- RhNb [P4/mmm]: optB88-vdW volume per atom 15.8 Å3/atom; vs lab value: volume 15.38 Å³/atom (diffraction)
- L12 Ni3Ge: r2SCAN a-axis lattice constant 3.533 Å, density 9.368 g/cm³, mean nearest-neighbor separation 2.498 Å; vs lab value: a = 3.57 Å (ordered Cu3Au type)
- AlRuBiLaO6 [R3], at 12 GPa: PBEsol+SOC magnetization M 0.10 μB per atom
- Ni3La2Ge [P-6m2]: HISS+SOC calculated band gap Eg 0.00 eV